Calculated properties

Compound  Space group  Case  Theory  Remark  Result  experiment
WMoS2Te2  P-6m2  -  PET-OMat-S+D3(BJ) (machine-learned potential)  without LO-TO splitting  highest phonon wavenumber at q = 0 (without LO–TO splitting) 436 cm^-1  -
LuTaO4  P-4m2  at 3 GPa  PBEsol  doubtful  calculated VBM–CBM gap 2.39 eV  -
GaIn3Se4  Cm  +1.2% strain applied along the [010] axis  PET-OMat-S+D3(BJ) (machine-learned potential)  without LO-TO splitting  highest phonon wavenumber at q = 0 (without LO–TO splitting) 248 cm^-1  -
cubic barium tin oxide  Pm-3m  under an applied pressure of 6 GPa  PW91  -  calculated minimum direct energy gap 1.083 eV  BaSnO3 (cubic perovskite, Pm-3m) at ambient pressure: smallest direct gap = 3.57 eV (single crystal, 300 K, STEM-EELS)